Computed values

InV2Nb (No. 40), (001) in-plane biaxial strain of +0.75% | PET-OMat-S (machine-learned potential) | V/N 16.8 Å3/atom
Co7Ti4Ge6 (No. 229) | PBEsol | V/N 12.8 Å3/atom
half-Heusler PtTiGe (No. 216), (111) in-plane biaxial strain of +1% | r2SCAN | lowest zone-center optical phonon frequency (negative if imaginary) 190.2 cm⁻¹
NiPdSi2 (No. 11) | WC (remark: doubtful: it includes the strain energy of another functional's geometry) | formation energy from the elements -0.55 eV per atom
H4MnO2BrCl (No. 8) | MS2 (remark: doubtful) | hole eff. mass (directional harmonic avg.) 1.899 m0
ZrHfSiO6 (P2) | optB88-vdW | computed bandgap energy 4.54 eV
Ru2Th (No. 227) | r2SCAN | electronic density of states near the Fermi level (within about 0.2 eV) 1.185 states/eV per atom | modulus of rigidity (Hill average) 8.76 GPa | Young's modulus (Voigt–Reuss–Hill average) 25.85 GPa | second-order elastic constant C11 189.5 GPa | second-order elastic constant C12 179.2 GPa | second-order elastic constant C44 12.49 GPa
hafnium germanate (No. 115) | PBE | density 7.984 g/cm³ | mean distance to the closest neighbouring atom 1.958 Å | lattice constant a 3.460 Å | c-axis lattice parameter 5.475 Å | mean distance between the germanium site and the 4 closest atoms 1.931 Å
Ag4In2Cl5Br (No. 156), (10-10) in-plane biaxial strain of -1% | PBE | electron effective mass m* 0.40 m0
AgAu2Sn (Pmm2), +3.6% uniaxial strain along [010] | PBEsol | computed bandgap energy 0.00 eV
AlScIn2O4 (No. 164) | revPBE | formation energy from the elements -2.15 eV per atom
AlGaBP3 (No. 20) | WC (remark: doubtful: it includes the strain energy of another functional's geometry) | formation energy from the elements -0.36 eV per atom
BeCdSSe (No. 25) | r2SCAN | density 4.627 g/cm³ | mean distance to the closest neighbouring atom 2.291 Å | lattice constant a 3.773 Å | lattice parameter b 3.853 Å | c-axis lattice parameter 5.740 Å | mean distance between the beryllium site and the 4 closest atoms 2.228 Å
CoPd3 (P4/mmm) | WC | magnetic moment per atom 0.70 μ_B/atom; vs experiment: CoPd3 (alloy, Fm-3m): saturation moment per atom 0.85 μB (magnetic induction)
TaTiSiGe (No. 47), (001) in-plane biaxial strain of +2% | LDA | electronic density of states near the Fermi level (within about 0.2 eV) 0.493 states/eV per atom
MoW2Ge3Si3 (No. 107), (001) plane strained biaxially by +2%, remaining dimensions unchanged | r2SCAN | mean distance to the closest neighbouring atom 2.613 Å | shortest W–X distance (X in the first shell) 2.597 Å | longest W–X distance (X = first-shell neighbor) 2.816 Å
hexagonal WSi2 (P6222), -2.4% biaxial strain in the (0001) plane | PBE | lattice constant a 4.501 Å | c-axis lattice parameter 6.763 Å | density 10.07 g/cm³ | mean distance to the closest neighbouring atom 2.566 Å | shortest W–X distance (X in the first shell) 2.588 Å | longest W–X distance (X = first-shell neighbor) 2.620 Å; vs experiment: unstrained WSi2 (CrSi2 type (C40), P6222): density 10.12 g/cm³ (X-ray density); unstrained WSi2 (hexagonal, P6222): a = 4.614, c = 6.414 Å
hcp zinc | SCAN | electronic density of states near the Fermi level (within about 0.2 eV) 0.169 states/eV per atom | average Fermi velocity 14.93 10⁵ m/s
Mo3NbTa (No. 160), uniaxial strain ε = +3.6% along [1-100] | PBE | avg. transverse strain ε_T -1.208 %
FePt (No. 221) | LDA (remark: not the ground state) | magnetic moment per atom 1.66 μ_B/atom; vs experiment: FePt (P4/mmm): saturation moment per atom 1.7 μB (magnetization)
CrZr2HfF12 (No. 166) | PBEsol | magnetic moment per atom 0.19 μ_B/atom
MnFe2Ni9 (P-3m1), +0.75% uniaxial strain along [1-100] | MEAM (force field) | V/N 11.3 Å3/atom
gallium arsenide, (110) in-plane biaxial strain of +1.5% | GFN1-xTB (tight binding) | lowest zone-center optical phonon frequency (negative if imaginary) 200.4 cm⁻¹
PbMnNb (No. 189) | vdW-DF-cx | magnetic moment per atom 0.94 μ_B/atom